First-principles data

Compound	Symmetry	System	Functional	Remark	Highest zone-center phonon frequency [cm⁻¹]	experiment
SrCaZr2O6	Imm2	P = 10 GPa	DFT (LDA)	without LO-TO splitting	850	-
1T-platinum disulfide	-	lattice parameters set to PtSe2 values	PBE+D3(BJ)	without LO-TO splitting	303	PtS2 (P-3m1): highest zone-centre phonon 343 cm⁻¹ (film, Raman)
cinnabar mercury telluride	-	-	DFT (LDA)	doubtful: it relaxed to a cell whose proportions differ from the given one's by over 8%; without LO-TO splitting	149	HgTe (zinc blende, F-43m): highest zone-centre phonon 116 cm⁻¹ (film, 1.5 K, resonant Raman scattering)
IrNi2CuAl2	P-4m2	-	MACE-MPA-0 (machine-learned potential)	without LO-TO splitting	366	-